DFT results

Task: estimate the r²SCAN result for a neutral vacant Zn site (site 1 of 2) in rhombohedral cadmium zinc oxide CdZn₃O₄ in R-3m (32-atom cell).
Answer: mean outward NN displacement Δr around the defect 0.136 Å and displacement d_max of the most displaced host atom 0.136 Å

Q: What does r²SCAN give for the (100) surface of SrAu2Zn2 in P4/nmm (4.5 Å film) (remark: doubtful: the k-mesh, or the interpolation on it, may be too coarse)?
A: The density of electronic states g(E) within roughly 0.2 eV on either side of the Fermi level is 0.347 states/eV per atom.

Task: estimate the r2SCAN+D3(BJ)-ATM result for monoclinic rubidium sodium bromide Rb₂Na₃Br₅ in C2/m.
Answer: hole eff. mass (directional harmonic avg.) 1.344 m0

Task: estimate the PBEsol result for substitutional P on the O site (4-fold site) in orthorhombic CaGeO₃ perovskite (1 in 24).
Answer: substitution energy 7.35 eV

Q: What does HSE06 give for substitutional La on the Sr site (12-fold site) in monoclinic Ba₁₁Sr₃ intermetallic in C2/m (1 in 6)?
A: The substitution energy is 0.64 eV.

Q: What does PBEsol give for monoclinic Al₈P₅Sb₃ in C2?
A: The hole eff. mass (directional harmonic avg.) is 0.332 m0 and the excess enthalpy over a mechanical mixture of P42/mnm AlP and P42/mnm AlSb is 65.34 meV per atom.

Task: estimate the BLYP result for monoclinic beryllium mercury telluride BeHg₅Te₆(010) surface in Cm (20.2 Å film).
Answer: computed E_gap 0.31 eV

Q: What does MGGAC give for tetragonal RuFe₂Al₃ intermetallic in P4/mmm?
A: The density of electronic states g(E) within roughly 0.4 eV on either side of the Fermi level is 0.550 states/eV per atom, the spin polarization near the Fermi level is -50.33 % and the highest spin magnetic moment among all atomic sites is 2.293 μB.

Q: What does r²SCAN give for a neutral H interstitial in Ba2ScSnO6 in Fm-3m (30-atom cell)?
A: The displacement d_max of the most displaced host atom is 0.247 Å.

Task: estimate the r²SCAN result for substitutional In on the Al site in tetragonal YZn₂Al₂ intermetallic in I4/mmm (10% In).
Answer: density of electronic states g(E) within roughly 0.4 eV on either side of the Fermi level 0.256 states/eV per atom

Q: What does PBEsol give for substitutional Zn on the Pd site (next to 12 Pd) in tetragonal CoPd₃ intermetallic in P4/mmm (1 in 24)?
A: The a is 2.693 Å, the cell length c is 7.507 Å, the average of the 12 shortest interatomic distances from the doping site is 2.731 Å and the atomic volume change ΔΩ/Ω_0 is -0.271 %.

Q: What does HSE06 give for ordered ReO3-type F₆FeZr?
A: The highest spin magnetic moment among all atomic sites is 3.759 μB.

Experiment gives Ba2TbNbO6 (I4/m) a volume of 15.19 Å³/atom (diffraction).
Q: What does r²SCAN give for tetragonal barium terbium niobium oxide Ba₂TbNbO₆ in I4/m?
A: The average volume per atom is 15.2 Å^3/atom.

Experimentally, undoped Li2O (Fm-3m) has a band gap of 8.0 eV (single crystal).
Task: estimate the HSE06 result for substitutional Be on the Li site in cubic lithium oxide Li₂O in Fm-3m (1 in 32) (remark: doubtful).
Answer: computed largest eigenvalue gap in the neighborhood of the Fermi level 6.511 eV, net spin magnetic moment per cell 0.000 μB and highest spin magnetic moment among all atomic sites 0.000 μB

Task: estimate the r²SCAN result for monoclinic copper cadmium indium selenide CuCd₂InSe₄(010) surface in Cm (8.4 Å film).
Answer: mean distance to the closest neighbouring atom 2.491 Å, slab thickness between the outermost nuclei 6.938 Å and minimum nearest-neighbour distance 2.346 Å

Task: estimate the PET-OMAD-S (machine-learned potential) result for a neutral Ru antisite on the La site (4-fold site) in cubic La₅Ru₃Ga₂ intermetallic in I2₁3 (40-atom cell, from the pure elements).
Answer: energy of formation 2.22 eV